AlN [R3m], at 2.5 GPa; r²SCAN0; calculated band gap 6.29 eV [measured: AlN (phase not stated): band gap 6.0 eV (gate dielectric)]
YAuAgIn [F-43m, No. 216]; WC; volume 20.5 Å³ per atom
Ag<sub>2</sub>HgSnS<sub>3</sub>Se [Cm, No. 8], under uniaxial strain of +2% in the [010] direction, other dimensions fixed; AM05; energy relative to the unstrained cell 2.279 meV/atom; uniaxial stress, positive in tension 1.503 GPa
TaGeP [P4/nmm]; PET-MAD-S 1.6 (machine-learned potential) (remark: without LO-TO splitting); top optical phonon 342 cm⁻¹
Ba<sub>4</sub>Te<sub>3</sub>O [Pm-3m, No. 221]; GGA-PBEsol; hole mass (harmonic mean over directions) 1.143 m_e; shear modulus (Hill average) 20.01 GPa; Young's modulus (Hill average) 50.44 GPa; highest zone-centre vibration of the computed cell 132.4 cm⁻¹; Poisson's ratio (Hill average) 0.260; longitudinal speed of sound in a polycrystal 3.456 km/s
WPd<sub>2</sub>Ag [P4/mmm, No. 123], (001) in-plane biaxial strain of +1.5%; GGA-PBEsol; calculated band gap 0.00 eV
SnPbGe<sub>2</sub>Te<sub>6</sub> [P312, No. 149]; r²SCAN+rVV10; lattice constant a 7.232 Å; lattice constant c 7.369 Å; density 6.153 g/cm³; mean distance to the nearest neighbour 2.659 Å; shortest distance from Te to its first shell of neighbours 2.582 Å; longest distance from Te to its first shell of neighbours 2.582 Å
BaZnGa3 [I-4m2]; r²SCAN+rVV10; density of states within about 0.2 eV of the Fermi level 0.328 states/eV per atom
VNi<sub>2</sub>Sn [Fm-3m, No. 225], lattice parameters set to NbNi<sub>2</sub>Sn values; HSE; lowest optical phonon at the zone centre (negative if imaginary) -107.4 cm⁻¹
YNi<sub>2</sub>Si<sub>2</sub> [I4/mmm, No. 139], (110) in-plane biaxial strain of -1%; r²SCAN (remark: without LO-TO splitting); top optical phonon 400 cm⁻¹
SrCaPtCu [F-43m, No. 216]; LAK; density of states within about 0.2 eV of the Fermi level 0.530 states/eV per atom; mean Fermi velocity 5.994 10⁵ m/s
Rb<sub>3</sub>CuI<sub>2</sub> [Immm, No. 71]; PET-MAD-S 1.6 (machine-learned potential); lowest optical phonon at the zone centre (negative if imaginary) 26.57 cm⁻¹
LaSbO<sub>4</sub> (lanthanum orthoantimonate) [I4<sub>1</sub>/a, No. 88]; GGA-PBEsol; bulk modulus 121 GPa
BaMg2Ag2 [I4/mmm]; PET-MAD-S 1.6 (machine-learned potential); bulk modulus 41 GPa
Pt3Ni2Cd [P4/mmm]; PET-OMat-S (machine-learned potential) (remark: without LO-TO splitting); top optical phonon 225 cm⁻¹
MoRu2 [P63/mmc]; DFT-LDA; density of states within about 0.2 eV of the Fermi level 0.912 states/eV per atom
In<sub>2</sub>Ga<sub>2</sub>STe<sub>3</sub> [P3m1, No. 156], (0001) in-plane biaxial strain of +1.5%; DFT-LDA; volume 29.9 Å³ per atom
Be<sub>3</sub>N<sub>2</sub> (triberyllium dinitride) [P6<sub>3</sub>/mmc, No. 194], (0001) in-plane biaxial strain of -1.2%; HSE; lattice constant a 2.794 Å; lattice constant c 9.737 Å; density 2.776 g/cm³; mean distance to the nearest neighbour 1.671 Å; shortest distance from Be to its first shell of neighbours 1.613 Å; longest distance from Be to its first shell of neighbours 1.784 Å [measured: unstrained Be3N2 (P63/mmc): a = 2.841, c = 9.693 Å (diffraction); unstrained Be3N2 (β, hexagonal, P63/mmc): density 2.71 g/cm³ (theoretical density)]
RuAgZnSn [F-43m, No. 216], lattice parameters set to RuRhZnSn values; r²SCAN+SOC; density of states within about 0.2 eV of the Fermi level 0.486 states/eV per atom; mean Fermi velocity 6.435 10⁵ m/s
Ag<sub>2</sub>ScBSe<sub>4</sub> [I-4, No. 82]; DD-r²SCANH; calculated smallest direct gap 2.870 eV
K<sub>2</sub>SCl<sub>4</sub> [I4/mmm, No. 139]; r²SCAN; volume 29.3 Å³ per atom
AgBr<sub>3</sub> [R-3m, No. 166]; RPA@r²SCAN; energy of formation -0.29 eV per atom
β-NaFeO2-type magnesium silicon nitride, uniaxial strain ε = +2.4% along [100]; GGA-PBEsol; volume 10.8 Å³ per atom
TiNi<sub>2</sub>Al<sub>3</sub> [P4/mmm, No. 123]; OFR2; density of states within about 0.4 eV of the Fermi level 0.553 states/eV per atom
CsK<sub>2</sub>H<sub>6</sub>N<sub>3</sub> [Cm, No. 8]; GGA-PBEsol; mean electronic relative permittivity 2.836; long-wavelength refractive index (mean over directions) 1.684
Hf<sub>2</sub>AlO [P6<sub>3</sub>/mmc, No. 194]; MACE-MPA-0 (machine-learned potential); lowest optical phonon at the zone centre (negative if imaginary) 55.63 cm⁻¹
ZnGe<sub>4</sub>O<sub>9</sub> [C2, No. 5]; GGA-PBEsol; volume 11.5 Å³ per atom
Mg<sub>5</sub>CdZn<sub>4</sub>Sn<sub>2</sub> [I4/mmm, No. 139], (001) in-plane biaxial strain of +1.6%; r²SCAN+D3(BJ); volume 19.3 Å³ per atom
BaMgPd<sub>2</sub>Cd<sub>2</sub> [P-3m1, No. 164]; r²SCAN; volume 24.2 Å³ per atom
AuPSe<sub>4</sub> [P-1, No. 2]; HSE06+D3(BJ); hole mass (harmonic mean over directions) 1.360 m_e; shear modulus (Hill average) 10.18 GPa; Young's modulus (Hill average) 26.03 GPa; Poisson's ratio (Hill average) 0.279
NiAs-type scandium monotelluride, (11-20) in-plane biaxial strain of -2%; DFT-LDA (remark: without LO-TO splitting); top optical phonon 248 cm⁻¹
YGaAl<sub>2</sub>N<sub>4</sub> [Pmm2, No. 25]; GGA-PBEsol; transverse speed of sound in a polycrystal 3.680 km/s; elastic Debye temperature 532.9 K